HSE run on CdAlAsO (Pca2₁) finished: volume per atom = 18.9 Å^3/atom
HSE run on Cs2RbAsF6 (Fm-3m) finished: volume per atom = 21.4 Å^3/atom
r²SCAN run on MgZn₃O₄ (P4̄m2) finished: volume per atom = 11.8 Å^3/atom
GGA-PBEsol run on SrIr₂Si₂ (I4/mmm) finished: volume per atom = 17.4 Å^3/atom
SevenNet-l3i5 (machine-learned potential) run on Al4GeO8 (C2/m) finished: volume per atom = 10.2 Å^3/atom
r2SCAN+rVV10 run on YSc₂In₃S₆ (C2/m) finished: volume per atom = 23.3 Å^3/atom
PET-OMat-S (machine-learned potential) run on Hf₄GeSn₃ (P4̄3m) finished: volume per atom = 33.3 Å^3/atom
GGA-PBEsol run on SrZn₂P₂ (P3̄m1) finished: volume per atom = 19.9 Å^3/atom
r²SCAN run on TiPSe (Immm) finished: volume per atom = 16.6 Å^3/atom
GGA-PBEsol run on PtTiCu2 (Cmmm) finished: volume per atom = 13.4 Å^3/atom
HISS run on Sr₂SiSe₅ (Cm) finished: volume per atom = 28.4 Å^3/atom
SevenNet-l3i5 (machine-learned potential) run on Cs₂KRbAg₂P₂ (Pm) finished: volume per atom = 34.1 Å^3/atom
HSE run on NbTi5C6 (P-3m1), +3% uniaxial strain along [0001] finished: volume per atom = 10.4 Å^3/atom
SevenNet-0 (machine-learned potential) run on Zr2Ti3Al (R-3m) finished: volume per atom = 19.1 Å^3/atom
DFT-LDA run on NaCd2InSe4 (I-42m) finished: volume per atom = 28.2 Å^3/atom
PET-OMat-S (machine-learned potential) run on B2CO (I-42d), at 5 GPa finished: volume per atom = 6.4 Å^3/atom
HSE run on FeNi₃ (I4/mmm) finished: volume per atom = 11.2 Å^3/atom; vs expt.: FeNi3 (Pm-3m): volume = 11.14 Å³/atom (diffraction)
HSE run on Zr₂C (P3̄m1) finished: volume per atom = 17.3 Å^3/atom
DFT-LDA run on PbB₂Se₄ (I422) finished: volume per atom = 20.9 Å^3/atom
HSE run on Pb₄Se₃Te (Cmmm) finished: volume per atom = 30.7 Å^3/atom
GGA-PBEsol run on alpha-AgAlO₂, +1.5% (101̄0) biaxial strain finished: volume per atom = 11.2 Å^3/atom; vs expt.: unstrained AgAlO2 (P63/mmc): volume = 11.09 Å³/atom (diffraction)
MACE-MPA-0 (machine-learned potential) run on GeAl2ZrO6 (P-3m1) (remark: doubtful: it relaxed to a cell whose proportions differ from the given one's by over 8%) finished: volume per atom = 11.1 Å^3/atom
BLYP+D3 run on CaInP (P3m1) finished: volume per atom = 26.4 Å^3/atom
mBEEF run on CaLaAu₂ (Fm3̄m) finished: volume per atom = 25.2 Å^3/atom
r²SCAN run on BaCaGa₄O₈ (Imm2), pressure: 15 GPa finished: volume per atom = 12.3 Å^3/atom; vs expt.: BaCaGa4O8 (Imm2) at ambient pressure: volume = 14.01 Å³/atom (293 K, diffraction)
r²SCAN run on Ge₃Sn (R3̄m) finished: volume per atom = 25.8 Å^3/atom
r²SCAN run on CdTlAsSe (R3m) finished: volume per atom = 29.9 Å^3/atom
GGA-PBEsol run on Mg2Ge (P-62m) finished: volume per atom = 19.8 Å^3/atom
SG4 run on PdAuCuIn (P1̄) finished: volume per atom = 15.7 Å^3/atom
PBEsol+D3(BJ) run on KMg₄SbBi₂ (P4/mmm), +1.6% [001] uniaxial strain finished: volume per atom = 29.2 Å^3/atom
PET-OMAD-S (machine-learned potential) run on SrAl2Bi2 (P63/mmc) finished: volume per atom = 31.5 Å^3/atom
r2SCAN+SOC run on Sc₅AuS₈ (F4̄3m) finished: volume per atom = 21.8 Å^3/atom